DFT results

According to r²SCAN, IrCuMg4 in P4/mmm, tetragonal has a N(E) within ~0.2 eV of EF of 0.327 states/eV per atom, an unscreened plasma energy averaged over polarisation directions of 5.636 eV, an intraband plasma energy for polarisation parallel to the basal plane of 5.652 eV, an intraband plasma frequency ωp (E ∥ c) of 5.603 eV, a mean ρ0 × λ over crystal directions of 13.77 10⁻¹⁶ Ω m² and an ab-plane ρ × λ of 13.73 10⁻¹⁶ Ω m².
At the PET-OMAD-S (machine-learned potential) level, Ta2NbWRu2 in Cmmm, orthorhombic (-3% strain applied along the [001] axis) (remark: without LO-TO splitting) shows a maximum zone-center phonon frequency (no LO-TO splitting) of 233 cm-1.
According to HSE06, RbCrS2 in R3m (+2% biaxial strain in the (10-10) plane) has a wavenumber of the lowest-lying optical phonon at the Brillouin zone centre (negative if imaginary) of 74.79 cm-1.
According to SevenNet-l3i5 (machine-learned potential), FePd3 in I4/mmm, tetragonal has a second-order elastic constant C44 of 87.31 GPa, a Voigt-Reuss-Hill Poisson ratio ν_VRH of 0.373, a polycrystalline longitudinal sound velocity of 4.697 km/s, an aggregate shear-wave velocity VS of 2.115 km/s and a ΘD (elastic) of 289.9 K.
At the HSE06 level, NbWGeC3 in P3m1, trigonal shows a N(E) within ~0.2 eV of EF of 0.278 states/eV per atom, a Voigt–Reuss–Hill shear modulus of 88.47 GPa, a polycrystalline Young's modulus (Hill) of 234.2 GPa, a second-order elastic constant C11 of 371.3 GPa, a second-order elastic constant C12 of 128.1 GPa and a second-order elastic constant C13 of 142.5 GPa.
At the LDA level, TiTa2Mo in F-43m, cubic shows a N(E) within ~0.2 eV of EF of 1.403 states/eV per atom and an average Fermi velocity of 4.826 10⁵ m/s.
At the r²SCAN level, MgB2GeO6 in R-3, rhombohedral (under biaxial strain of +4.5% in the (11-20) plane, other dimensions fixed) shows a low-frequency dielectric constant of 10.6.
At the HSE06 level, Mg3Mn2HgSe6 in P3m1 (remark: not the ground state) shows a net spin moment of 0.83 Bohr magnetons per atom.
At the HSE06 level, PdPtAg2 in F222, orthorhombic shows a computed band gap of 0.00 eV.
According to HSEsol+SOC, Ir3Ru in Imm2, orthorhombic has a computed band gap of 0.00 eV.
According to LDA, MgZnTe2 in P-4m2, tetragonal (-2.4% strain applied along the [001] axis) has a ΔE vs. the undeformed cell of 1.681 meV/atom and a σ_uniaxial (tensile > 0) of -0.720 GPa.
According to HSE06, wolframite InTaO4 in P2/c, monoclinic (under biaxial strain of +0.5% in the (001) plane) has a maximum first-shell bond length around indium of 2.246 Å and a relative change in the (001) interplanar spacing of -0.444 %.
According to MACE-MPA-0 (machine-learned potential), Bi2O2S in P-3m1, trigonal has a cell volume per atom of 18.8 Å3/atom.
According to PBEsol, TaNbPd2 in P4mm has a computed band gap of 0.00 eV.
At the r²SCAN level, Cs3RbTe2 in P-4m2, tetragonal (under biaxial strain of +1.5% in the (001) plane, other dimensions fixed) shows a ΔE vs. the undeformed cell of 2.015 meV/atom and an average in-plane stress (tensile positive) of 0.359 GPa.
According to HISS, NbVW in P-3m1 (remark: doubtful: it relaxed to a cell whose proportions differ from the given one's by over 8%) has a second-order elastic constant C33 of 281.3 GPa, a second-order elastic constant C44 of 78.15 GPa, a maximum phonon frequency at Γ (simulation cell) of 301.8 cm-1, an excess enthalpy over a mechanical mixture of P-3m1 V2W and P-3m1 Nb2W of 33.66 meV/atom, a Voigt-Reuss-Hill Poisson ratio ν_VRH of 0.361 and a polycrystalline longitudinal sound velocity of 5.261 km/s.
At the PET-OMAD-S (machine-learned potential) level, Ag5AuIn2 in I4/mmm, tetragonal shows a bulk modulus K of 97 GPa.
According to r²SCAN, In4GaAs3Sb2 in R3m has an a-axis lattice constant of 4.391 Å, a c of 53.95 Å, a ρ of 5.516 g/cm3, an avg. NN distance rNN of 2.654 Å, a minimum first-shell distance around As of 2.622 Å and a maximum first-shell bond length around arsenic of 2.675 Å.
At the LDA level, LaPtGe2Sn in I4mm, tetragonal shows a N(E) within ~0.2 eV of EF of 0.281 states/eV per atom.
According to SOGGA, YSi2 in P6/mmm (-0.8% uniaxial strain along [0001]) has a N(E) within ~0.2 eV of EF of 0.577 states/eV per atom, an average Fermi velocity of 6.928 10⁵ m/s, a ΔE vs. the undeformed cell of 0.480 meV/atom and a σ_uniaxial (tensile > 0) of -1.099 GPa.
Experiment gives unstrained NbN (Fm-3m) a band gap of 0 eV (a metal, no gap). At the LDA level, anti-NiAs-type NbN (under biaxial strain of +1% in the (11-20) plane) shows a computed band gap of 0.00 eV.
At the HSE06 level, Zr2CO in R3m, rhombohedral (remark: doubtful: it includes the strain energy of another functional's geometry) shows an E_form of -1.87 eV/atom.
At the PBEsol level, PtNi2Si4 in R-3m, rhombohedral shows a N(E) within ~0.2 eV of EF of 0.272 states/eV per atom, a Voigt–Reuss–Hill shear modulus of 68.98 GPa, a polycrystalline Young's modulus (Hill) of 183.7 GPa, a second-order elastic constant C11 of 256.4 GPa, a second-order elastic constant C12 of 178.1 GPa and a second-order elastic constant C13 of 93.64 GPa.
Experiment gives unstrained BeTe (F-43m) a band gap of 2.8 eV. At the CAM-B3LYP level, BeTe in F-43m, cubic (-2.25% strain applied along the [110] axis) shows a computed band gap of 5.28 eV.
According to HSEsol, TiInSeS in R3m, rhombohedral has a N(E) within ~0.2 eV of EF of 0.444 states/eV per atom and an average Fermi velocity of 4.911 10⁵ m/s.
At the PBEsol level, VPbO2 in R-3m, rhombohedral shows a net spin moment of 0.43 Bohr magnetons per atom.
Experimentally, unstrained Ta2Se (P4/nmm) has a band gap of 0 eV (a metal, no gap). According to HSE06+D3(BJ), Ta2Se in P4/nmm, tetragonal (+0.8% strain applied along the [100] axis) has a computed band gap of 0.00 eV.
According to SevenNet-0 (machine-learned potential), Pt5IrGe2Si in Amm2, orthorhombic (remark: doubtful: it relaxed to a cell whose proportions differ from the given one's by over 8%) has an E_form of -0.43 eV/atom.
At the HSE06 level, LiCuInAlTe4 in I-4 shows an E_form of -0.64 eV/atom.
According to HSE06, NbAg4 in I4/m, tetragonal (remark: without LO-TO splitting) has a maximum zone-center phonon frequency (no LO-TO splitting) of 179 cm-1.
According to PBEsol, InGa2P2Bi in Cm, monoclinic has a wavenumber of the lowest-lying optical phonon at the Brillouin zone centre (negative if imaginary) of 43.63 cm-1, a κl,avg (300 K) of 9.925 W/m·K and an average lattice thermal conductivity of the isotopically pure crystal at 300 K of 9.995 W/m·K.
At the PBEsol level, Ba4Te3O in Pm-3m, cubic shows a mh* (harmonic average over directions) of 1.143 m_e, a Voigt–Reuss–Hill shear modulus of 20.01 GPa, a polycrystalline Young's modulus (Hill) of 50.44 GPa, a maximum phonon frequency at Γ (simulation cell) of 132.4 cm-1, a Voigt-Reuss-Hill Poisson ratio ν_VRH of 0.260 and a polycrystalline longitudinal sound velocity of 3.456 km/s.